compound, space group, case, method, remark, calculated band-gap energy [eV], lab value
ScAl2N3, P3m1, lattice parameters set to GaAl2N3 values, GGA-PBEsol, -, 2.81, -
ordered Zn0.5Hg0.5I2, P-4m2, -, PBE+D3(BJ), -, 1.55, -
BaCdPF, P4/nmm, -, HSE06@PBE, -, 1.87, -
trigonal Te, P3_221, "biaxial ε_∥ = -1.5%, (0001) plane", vdW-DF2, doubtful: it relaxed to a cell whose proportions differ from the given one's by over 8%, 0.21, unstrained Te (P3121): band gap 0.33 eV
SiO2, Fddd, -, PBE+D3, -, 6.83, SiO2 (phase not stated): band gap 9.0 eV (300 K)
B2NAs, Cmm2, lattice parameters set to B2NP values, r²SCAN+D3(BJ), doubtful: the gap is so narrow that the bands may be crossed or inverted, 0.13, -
Na2GeO3, Cmc2_1, "(001)-plane biaxial strain: +2.25%, cell clamped out of plane", r²SCAN+D3(BJ), -, 3.55, -
AlGa2N3, Imm2, -, HSE, -, 3.76, "AlGa2N3 (alloy, P63mc): band gap 4.09 eV (film, photoluminescence peak)"